First-principles data

Compound	Space group	Theory	Remark	Lowest direct HSE06+G0W0 bandgap [eV]	E$_g$^dir − E$_g$ (HSE06+G0W0) [eV]	experiment
CsCu$_2$Br$_3$	Cmcm	G0W0@HSE06	-	3.54	0.00	optical gap 3.89 eV (powder, photoluminescence excitation peak at room temperature)
Ga3AlN4	Pm	G0W0@HSE06	-	4.43	0.00	Ga3AlN4 (alloy, P63mc): band gap 3.95 eV (film, 106 nm, 300 K, spectroscopic ellipsometry)
rock-salt baria	Fm-3m	G0W0@HSE06	-	4.30	0.00	smallest direct gap 3.98 eV (NaCl type, single crystal, 2 K, direct gap at X point)
MgBe$_2$Se$_3$	Cc	G0W0@HSE06	-	4.84	0.27	-
Sr2Ge2Se5	P21/c	G0W0@HSE06	-	2.69	0.00	-
Pr$_2$SnSi$_2$Se$_8$	Cc	G0W0@HSE06	4f levels left out	3.00	0.05	-
Ca$_2$BiF	P2$_1$/c	G0W0@HSE06	-	1.96	0.00	-
Rb$_2$Pb$_2$S$_3$	I2$_1$3	G0W0@HSE06	-	2.94	0.11	-